1. CO₂ (P4₂/mnm), under 0.5 GPa pressure: PBEsol+D3(BJ) volume per atom 13.5 Å³ per atom [measured: CO2 (Pa-3) at ambient pressure: volume = 14.82 Å³/atom (150 K, diffraction)]